First-principles data

Q: What does SOGGA give for Cu1 Ir1 S4 Si1 (space group Imma)?
A: The electron effective mass is 0.40 electron masses.

Task: estimate the PET-OMat-S (machine-learned potential) result for HfPt2Ag (space group I4/mmm).
Answer: shear modulus (Hill average) 80.65 GPa, Young's modulus (Hill average) 211.7 GPa, elastic constant C11 246.9 GPa, elastic constant C12 153.7 GPa, elastic constant C13 152.0 GPa and elastic constant C33 291.9 GPa

Q: What does MACE-MPA-0 (machine-learned potential) give for Al1 Hf1 Li1 Pt1 (space group F-43m)?
A: The longitudinal speed of sound in a polycrystal is 5.026 km/s, the transverse speed of sound in a polycrystal is 2.758 km/s and the elastic Debye temperature is 366.8 K.

Task: estimate the PET-MAD-S 1.6 (machine-learned potential) result for Ca1 Ga3 Zn2 (space group P6/mmm).
Answer: elastic constant C11 77.85 GPa, elastic constant C12 41.69 GPa, elastic constant C13 30.59 GPa, elastic constant C33 112.0 GPa and elastic constant C44 -0.72 GPa

Q: What does SevenNet-l3i5+D3(BJ) (machine-learned potential) give for Al7 As2 P5 (space group R3m)?
A: The shear modulus (Hill average) is 38.24 GPa, the Young's modulus (Hill average) is 100.5 GPa, the elastic constant C11 is 151.7 GPa, the elastic constant C12 is 65.01 GPa, the elastic constant C13 is 52.85 GPa and the elastic constant C33 is 162.8 GPa.

Q: What does r2SCAN+D3(BJ) give for Ga1 In1 Sc1 Y1 (space group F-43m)?
A: The volume is 22.3 Å³ per atom.

Q: What does MACE-MPA-0 (machine-learned potential) give for TaMoVCrC2 (space group P4mm)?
A: The lowest optical phonon at the zone centre (negative if imaginary) is 121.1 cm⁻¹.

Task: estimate the r²SCAN result for Cd4AsP7 (space group P2).
Answer: bulk modulus 52 GPa

Q: What does PET-OMat-S (machine-learned potential) give for Al2 Nb1 Rh1 Ru2 (space group P4mm)?
A: The formation energy is -0.65 eV per atom.

Task: estimate the B3LYP+SOC result for Ba1 Cl6 Na2 Sn1 (space group R3) (constrained to the Na<sub>2</sub>SrSnCl<sub>6</sub> lattice).
Answer: computed smallest direct gap 5.120 eV

Task: estimate the GGA-PBEsol result for As1 S2 Tl1 (space group R3m).
Answer: lowest optical phonon at the zone centre (negative if imaginary) 49.31 cm⁻¹

Task: estimate the GGA-PBEsol result for Ca1 Mg4 Sn2 Sr1 Zn2 (space group Amm2).
Answer: volume 24.5 Å³ per atom

Task: estimate the SevenNet-l3i5 (machine-learned potential) result for Cu1 Ni2 Zn4 (space group I4/mmm).
Answer: bulk modulus 117 GPa

Task: estimate the HSE result for Ge3 S2 Se2 Sn3 Te2 (space group Cm) (remark: doubtful: it relaxed to a cell whose proportions differ from the given one's by over 8%).
Answer: formation energy -0.21 eV per atom

Task: estimate the GGA-PBEsol result for Si1 Zr2 (space group I4/mcm).
Answer: volume 18.8 Å³ per atom
Experiment gives it a volume of 19.39 Å³/atom (diffraction).

Task: estimate the LDA result for Li3 Nb1 O4 (space group I4/mmm).
Answer: computed smallest direct gap 1.151 eV

Task: estimate the PET-OMAD-S (machine-learned potential) result for CdAs2 (space group I4122) (-1.6% uniaxial strain along [001]) (remark: without LO-TO splitting).
Answer: highest zone-center phonon 249 cm⁻¹

Q: What does AK13 give for Ba4P2O (space group Cmce) (+1% biaxial strain in the (001) plane)?
A: The computed smallest direct gap is 2.397 eV.

Task: estimate the r²SCAN result for NbPt (space group Amm2) (+1% uniaxial strain along [001]).
Answer: density of states within about 0.2 eV of the Fermi level 0.854 states/eV per atom

Task: estimate the GGA-PBEsol result for Au2 Ba1 Se4 Si1 (space group I222).
Answer: computed band gap 0.49 eV

Task: estimate the PET-MAD-S 1.6 (machine-learned potential) result for Ag1 In2 Li1 S4 (space group I-4).
Answer: elastic constant C44 22.89 GPa, Poisson's ratio (Hill average) 0.351, longitudinal speed of sound in a polycrystal 4.004 km/s, transverse speed of sound in a polycrystal 1.917 km/s and elastic Debye temperature 223.4 K

Q: What does r²SCAN give for As3 Ga5 Sb2 (space group Imm2)?
A: The volume is 25.1 Å³ per atom.

Task: estimate the MACE-MPA-0 (machine-learned potential) result for Co2 Ni2 Ru1 (space group R-3m).
Answer: lowest optical phonon at the zone centre (negative if imaginary) 80.83 cm⁻¹

Task: estimate the HSE06+D3(BJ) result for Cl3 H3 S1 Se2 Zr3 (space group Cm).
Answer: hole mass (harmonic mean over directions) 0.690 m_e, shear modulus (Hill average) 33.51 GPa, Young's modulus (Hill average) 82.92 GPa, highest zone-centre vibration of the computed cell 1418 cm⁻¹, energy of mixing from ZrSHCl and ZrSeHCl in the R3m structure 0.766 meV/atom and Poisson's ratio (Hill average) 0.237

Task: estimate the r²SCAN result for Cu1 K1 Mg1 Se2 (space group P2/c).
Answer: shortest distance from Mg to its first shell of neighbours 2.608 Å and longest distance from Mg to its first shell of neighbours 2.614 Å

Q: What does r²SCAN give for marcasite-type FeSe<sub>2</sub> (space group Pnnm) (+2% (010) biaxial strain)?
A: The volume is 17.0 Å³ per atom.
In the lab, unstrained FeSe2 (Pnnm) shows a volume of 16.52 Å³/atom (198 K, diffraction).

Task: estimate the rMGGAC result for Mg1 O2 Zn1 (space group P-4m2).
Answer: computed smallest direct gap 2.657 eV
Measurements on Mg1 O2 Zn1 (alloy, P63mc) find a band gap of 4.5 eV (film).

Task: estimate the GGA-PBEsol result for Cd3Cu (space group Pmm2) (on the lattice of Ag3Cu).
Answer: computed band gap 0.00 eV

Task: estimate the HSE result for Cu1 Fe3 (space group P6<sub>3</sub>/mmc).
Answer: density of states within about 0.2 eV of the Fermi level 0.401 states/eV per atom, spin polarisation near the Fermi level -40.01 % and largest spin moment on one atom 3.191 μB

Q: What does HSE give for Al1 Na1 O6 Pb2 (space group R3)?
A: The elastic constant C33 is 200.5 GPa, the elastic constant C44 is 67.15 GPa, the Poisson's ratio (Hill average) is 0.276, the longitudinal speed of sound in a polycrystal is 5.332 km/s, the transverse speed of sound in a polycrystal is 2.966 km/s and the elastic Debye temperature is 428.4 K.

Q: What does HSE give for H5 K1 Na2 Zn1 (space group Immm) (-1.5% (001) biaxial strain)?
A: The computed smallest direct gap is 2.933 eV.

Task: estimate the r²SCAN result for MgPb5ZnTe7 (space group R3m).
Answer: hole mass (harmonic mean over directions) 0.572 m_e